Within GGA-PBE, the (110) facet of rocksalt tin arsenide (Fm3̄m) (12.1 Å slab) is found to have an E_vac − EF of 4.53 eV.
Within GGA-PBEsol, the (100) facet of Pd₃Cu (I4/mmm) (3.8 Å slab) is found to have an E_vac − EF of 5.15 eV.
Within GGA-PBEsol, the (101̄0) facet of Nb₂CN (P3̄m1) (10.4 Å slab) is found to have an E_vac − EF of 3.59 eV.
Within DFT-LDA, an atomically thin sheet of ordered Sn₀.₂₅Ge₀.₇₅S₀.₂₅Se₀.₇₅ (R3m) (2-layer) (remark: doubtful) is found to have an E_vac − EF of 5.61 eV.
Within GGA-PBEsol, the (001) facet of tricobalt boride (Pnma) (8.7 Å slab) is found to have an E_vac − EF of 5.05 eV.
Within r2SCAN+rVV10, the (001) surface of TiGeSi (C2/c) (6.5 Å film) is found to have an E_vac − EF of 4.05 eV.
The (001) facet of WTiIr₂O₈ (Immm) (9.8 Å slab) was studied in GGA-PBE, where its E_vac − EF equals 5.26 eV.
Within r²SCAN, the Hg_P defect in a sheet of MgP₂SnS₆ (site fraction 1/6) is found to have an E_vac − EF of 5.51 eV.
A thin film exposing the (101̄0) face of diniobium carbide (about 8 Å thick, with tungsten in place of the outermost niobium) was studied in rSCAN, where its E_vac − EF equals 4.14 eV.
A thin film exposing the (001) face of ordered W₀.₅Mo₀.₅ (film thickness ~10 Å, {211}-oriented with respect to the parent cubic axes) was studied in r²SCAN, where its E_vac − EF equals 4.25 eV.
The (010) facet of ordered NiGe₀.₅Si₀.₅ (P2₁/m) (6.9 Å slab) was studied in GGA-PBE, where its E_vac − EF equals 4.63 eV.
The (001) facet of zirconium monosulfide (P4/nmm) (5.4 Å slab) was studied in DFT-LDA, where its E_vac − EF equals 3.44 eV.
The (001) facet of Hf₂ZrC₃ (Immm) (19.6 Å slab) was studied in GGA-PBEsol, where its E_vac − EF equals 3.63 eV.
The (100) surface of CoNiSi2 (Pmn21) (4.8 Å film) was studied in GGA-PBE, where its E_vac − EF equals 4.80 eV.
Within GGA-PBEsol, the (101) facet of theta-Al₂Cu (I4/mcm) (9.5 Å slab) is found to have an E_vac − EF of 4.58 eV.
Within r²SCAN, the (101̄0) facet of HfTa₂C₃ (P3̄m1) (11.1 Å slab) is found to have an E_vac − EF of 4.52 eV.
Within GGA-PBEsol, the (110) facet of Ag₂Cu₂Al (I4mm) (8.4 Å slab) is found to have an E_vac − EF of 4.63 eV.
Within GGA-PBE, the (0001) facet of W₂Mo₅ (R3̄m) (19.0 Å slab) is found to have an E_vac − EF of 3.96 eV.
The (110) facet of RuCoAl₂ (P4/mmm) (4.1 Å slab) was studied in GGA-PBE, where its E_vac − EF equals 4.71 eV.
The (101̄0) facet of Cu₂Al₃ (P3̄m1) (10.8 Å slab) was studied in GGA-PBEsol, where its E_vac − EF equals 4.60 eV.
The (11-20) surface of L11 PtPd (R-3m) (8.2 Å film) was studied in GGA-PBEsol, where its E_vac − EF equals 5.20 eV.
The (100) facet of AgCu₂Sn (Pmn2₁) (4.4 Å slab) was studied in GGA-PBEsol, where its E_vac − EF equals 4.64 eV.
Within r²SCAN, the (101̄0) facet of δ-AuSn (15.3 Å slab) is found to have an E_vac − EF of 4.31 eV.
Within revPBE, the (001) facet of rutile molybdenum dioxide (P4₂/mnm) (4.0 Å slab) is found to have an E_vac − EF of 3.11 eV. Measurements on MoO2 (monoclinic distorted rutile, P21/c) find a work function of 5.15 eV (VLEED).
Within revPBE, an atomically thin sheet of LuLaTe₆ (+2.4% in-plane biaxial strain) (remark: doubtful) is found to have an E_vac − EF of 5.19 eV.
Within r²SCAN, the (110) facet of WGeSi (I4mm) (11.6 Å slab) is found to have an E_vac − EF of 4.33 eV.
The (110) surface of VTaC2 (P4/mmm) (8.7 Å film) was studied in GGA-PBE, where its E_vac − EF equals 3.80 eV.
The (111) facet of face-centered cubic gold (11.8 Å slab) was studied in GGA-PBEsol, where its E_vac − EF equals 5.32 eV. As measured, the (111) surface of Au (Fm-3m) has a work function of 5.31 eV (fcc, (111) face).
The (100) surface of orthorhombic PtSi (Pnma) (5.7 Å film) was studied in GGA-PBE, where its E_vac − EF equals 5.11 eV. As measured, PtSi (Pnma) has a work function of 5.4 eV (approximate mid-value of reported values).
Within GGA-PBE, the (010) facet of NbW (Cmmm) (6.8 Å slab) is found to have an E_vac − EF of 4.69 eV.
The (001) facet of ullmannite-type NiSbSe (12.1 Å slab) was studied in GGA-PBEsol, where its E_vac − EF equals 4.65 eV.
The (001) facet of TaNb₂C₃ (I4/mmm) (20.0 Å slab) was studied in GGA-PBEsol, where its E_vac − EF equals 3.69 eV.